Simulation summary

Compound	Symmetry	System	experiment	Theory	Remark	Result
PtCuAl3	P3m1, No. 156	point defect Ag_Pt, (0001)-oriented, in-plane biaxial strain of +2%, 1 of 9 sites doped	-	DFT (PBEsol)	doubtful: it includes the strain energy of another functional's geometry	substitution energy 2.58 eV
(001)-oriented SrNiO2 surface	Cmcm, No. 63	t_film = 3.7 Å	-	DFT (LDA)	-	net magnetic moment μ 0.25 Bohr magnetons per atom
(0001)-oriented alpha-quartz silica surface	P3221, No. 154	t_film = 7.3 Å	bulk SiO2 (P42/mnm): optical gap = 8.75 eV (single crystal, 290 K, optical absorption threshold)	DFT (PBEsol)	-	computed Eg (direct) 3.610 eV
TiMoN2O2	C2/m	(001) surface, 18.9 Å film	-	DFT (PBEsol)	-	average nearest-neighbor distance ⟨dNN⟩ 1.843 Å; film thickness measured between the outermost atomic centers 17.23 Å; minimum interatomic distance 1.726 Å
Co3NiGe2	Pm	-	-	MACE-MPA-0 (machine-learned potential)	-	V/N 11.6 A^3/atom
1T-TiSe2	P-3m1	-	volume = 21.60 Å³/atom (diffraction)	PBE+D3(BJ)	-	V/N 20.5 A^3/atom
CoNiAl2	Pmma	(100) surface, 8.1 Å film	-	BLYP	doubtful: it includes the strain energy of another functional's geometry	surface formation energy 1.16 J/m²
NiFe	C2/m, No. 12	-	NiFe (P4/mmm): volume = 11.49 Å³/atom (diffraction)	CHGNet 0.3.0 (machine-learned potential)	-	V/N 11.2 A^3/atom
AlNbTe4	P2/m	sheet, 1 layer	-	DFT (LDA)	doubtful	DOS within ~0.2 eV of EF 0.370 states/eV per atom
hcp Re	P63/mmc	(11-20) surface, 6.9 Å film	-	DFT (PBE)	-	DOS within ~0.2 eV of EF 0.900 states/eV per atom
K3Cl2Br	Immm	(001) surface, 20.7 Å film	-	PBE+D3	doubtful: it includes the strain energy of another functional's geometry	surface formation energy 0.38 J/m²
Li2CuP	P63/mmc, No. 194	point defect Mg_Li, substituted fraction x = 1/16	-	DFT (PBE)	-	DOS within ~0.4 eV of EF 0.085 states/eV per atom
WSSe	P-3m1, No. 164	-	-	PET-MAD-S 1.6+D3(BJ) (machine-learned potential)	-	V/N 19.3 A^3/atom
MoAl5	P6322	neutral H interstitial, 36-atom cell	-	DFT (r2SCAN)	-	DOS within ~0.4 eV of EF 0.192 states/eV per atom
rhombohedral barium titanate	R3m, No. 160	neutral point defect V_O, 35-atom cell, chemical potentials of the pure elements	-	MACE-MPA-0 (machine-learned potential)	-	E_f 4.80 eV
FePtGeSi	P21	(100) surface, 4.7 Å film	-	DFT (PBE)	doubtful	E_vac − E_CBM 4.80 eV
MnFe3	C2/m, No. 12	-	-	PET-OMat-S (machine-learned potential)	-	V/N 10.4 A^3/atom
PtSeTe	P3m1	sheet, 4 layers	-	rev-vdW-DF2	doubtful	electron work function 5.41 eV
(010)-oriented wurtzite-derived zinc silicon nitride surface	-	t_film = 9.5 Å	-	DFT (PBE)	-	E_vac − E_CBM 3.63 eV
(11-20)-oriented α-lithium aluminate surface	-	t_film = 4.2 Å	-	DFT (PBEsol)	-	E_vac − E_CBM 2.83 eV
α-Ti	P63/mmc	(0001) surface, 13.9 Å film	Ti (P63/mmc): mean surface energy = 1.7 J/m²	PW91	doubtful: it includes the strain energy of another functional's geometry	surface formation energy 1.95 J/m²
(11-20)-oriented Al2CS surface	R3m, No. 160	t_film = 6.9 Å	-	hybrid DFT (HSE06)	-	E_vac − E_CBM 3.41 eV
NbSF2	P4/mmm	-	-	DFT (r2SCAN)	-	DOS within ~0.4 eV of EF 0.464 states/eV per atom
(11-20)-oriented TaNbC2 surface	P-6m2, No. 187	t_film = 5.5 Å	-	RPBE	doubtful	DOS within ~0.2 eV of EF 0.251 states/eV per atom
rutile SnO2	P42/mnm	-	formation enthalpy = -581 kJ/mol (tetragonal, 293 K)	DFT (r2SCAN)	doubtful: it includes the strain energy of another functional's geometry	E_f -1.88 eV atom⁻¹
HfZrN	Pmn21, No. 31	point defect O_N, substituted fraction x = 1/8	-	DFT (PBE)	doubtful: it includes the strain energy of another functional's geometry	substitution energy -1.59 eV
(11-20)-oriented wurtzite gallium antimonide surface	P63mc, No. 186	t_film = 12.9 Å	GaSb (F-43m): ionisation energy = 4.71 eV (photothreshold)	HSE06@PBE	-	ionization energy 4.84 eV
CdZn5O6	R3, No. 146	neutral point defect V_O (site 3 of 4), supercell of 24 atoms	-	HSE06@PBE	-	computed largest Eg near the Fermi energy 1.925 eV; computed energy gap between occupied and unoccupied states 1.925 eV
W2MoN3	P-62m, No. 189	-	-	PET-MAD-S 1.6 (machine-learned potential)	-	incompressibility 325 GPa
Sc2GaAlO6	R3, No. 146	-	-	DFT (PBEsol)	-	effective mass of electrons 0.70 m_e
Ti5Ga4	P63/mcm, No. 193	point defect Pb_Ga (9-fold site), substituted fraction x = 1/16	-	r2SCAN+rVV10	-	substitution energy 0.70 eV
wurtzite AlN	P63mc	-	formation enthalpy = -318.6 kJ/mol (hexagonal)	PW91	doubtful: it includes the strain energy of another functional's geometry	E_f -1.49 eV atom⁻¹